Computed values

## β-Sn (I4₁/amd, no. 141)
GGA-PBEsol results
calculated band gap E_g: 0.00 eV
experiment: band gap = 0 eV (a metal, no gap)

## IrFe₂Co₂Ni (P2₁, no. 4), m/n superlattice, m = 2, n = 2
PET-OMat-S (machine-learned potential) results
bulk modulus: 136 GPa

## Mo2FeCoIr4 (Pmmm), 2 + 2 superlattice
optPBE-vdW results
calculated band gap E_g: 0.00 eV

## Ir₂Sn₂SeS (P1̄, no. 2), m/n superlattice, m = 4, n = 4
GGA-PBEsol results
electron effective mass: 2.13 m₀